{"compound": "Ca3Lu2Ge5", "space_group": "Pbcm", "method": "r²SCAN", "theoretical density [g/cc]": 6.02, "signed distance to the hull of all other phases (positive above) [meV atom⁻¹]": 21, "cohesive energy Ec [eV/atom]": 4.21, "N(EF) [per eV per atom]": 0.36}
{"compound": "Heusler Co2FeGe", "space_group": "Fm-3m", "method": "r²SCAN", "largest local moment [μB]": 3.12, "magnetization [T]": 1.51, "absolute spin polarisation at the Fermi level [%]": 100, "magnetic energy difference ΔE = E_other − EFM (lowest-energy other order) [meV per magnetic atom]": 179, "lab value": "saturation moment per atom 1.385 μB (full-Heusler)"}
{"compound": "Co4GeB", "space_group": "Pnma", "system": "(001) surface", "method": "r²SCAN", "NH3 adsorption energy ΔE_ads in the molecular state from r2SCAN [eV]": -0.90}
{"compound": "Ba6Ti4Nb4O19", "space_group": "Fmm2", "system": "temperature: 1000, phases: crystal", "method": "r²SCAN", "mean atomic volume of the crystalline phase from first-principles MD at 1000 K [Å³ per atom]": 14.18}